Formula; Symmetry; System; Method; Remark; Result; lab value
LaBrI2; P21/m; (001) surface, 7.5 Å film; HSEsol+SOC; doubtful: it includes the strain energy of another functional's geometry; surface energy 0.06 J/m2; -
(001) BaSn2O3 surface; Imma, no. 74; 5.1 Å thick film; LAK; -; ionization energy 4.40 eV; -
cubic V3Si; -; -; DFT-r2SCAN; -; formation energy -0.51 eV/atom; formation enthalpy -0.423 eV per atom (give or take 0.018, at 298.15 K, by fluorine combustion calorimetry)
MgAlGaSnAs4; I-4, no. 82; -; DFT-PBEsol; -; bulk modulus 61 GPa; -
SrSiV2O8; P-3, no. 147; -; DFT-r2SCAN; -; calculated smallest direct gap 3.363 eV; -
KBaHgSb; F-43m, no. 216; neutral barium antisite on the potassium site (Ba_K), calculated in a cell of 32 atoms; DFT-HSE06; -; "calculated widest gap near the Fermi level 1.048 eV; calculated gap between filled and empty levels 0.000 eV"; -
(110) MgPtNiAl surface; F-43m, no. 216; 12.8 Å thick film; DFT-r2SCAN; -; work function 4.45 eV; -
CuSeO4; P-1; N substituting for O (site 2 of 4), 1 in 24; DFT-PBEsol; -; "net spin moment of the cell 5 μB; largest spin moment on one atom 0.609 μB"; -
ordered Si3.5Ge1.5C2; P1, no. 1; neutral silicon vacancy (V_Si) (site 5 of 7), calculated in a cell of 28 atoms; DFT-r2SCAN; -; density of states within about 0.4 eV of the Fermi level 0.140 states/eV per atom; -
NbMoS2Se2; Pm, no. 6; neutral sulfur vacancy (V_S) (site 3 of 4), 24-site supercell, all Δμ = 0 relative to the elemental phases; BEEF-vdW; doubtful: it includes the strain energy of another functional's geometry; formation energy 3.21 eV; -
AgCd2AlS4; I-42m; -; DFT-HSE06; doubtful; hole mass (harmonic mean over directions) 1.261 m_e; -
Sc3RuGa3Ge2; P31m, no. 157; neutral interstitial scandium (Sc_i), calculated in a cell of 54 atoms; rev-vdW-DF2; -; density of states within about 0.4 eV of the Fermi level 0.387 states/eV per atom; -
Ag2SiSe3; P21/c; -; DFT-HSE06; -; calculated band gap 1.71 eV; -
SrV2P4O14; P-1, no. 2; chlorine-for-oxygen substitution (Cl_O) (site 5 of 7), 1/28 substitution; DFT-PBEsol; -; largest spin moment on one atom 1.842 μB; -
Sr5BiAs2; Fmmm, no. 69; antimony-for-arsenic substitution (Sb_As), 1/8 substitution; DFT-HSE06; -; substitution energy 0.44 eV; -
MgScCu2Ga2; P-3m1; -; vdW-DF3-opt1; -; density of states within about 0.2 eV of the Fermi level 0.447 states/eV per atom; -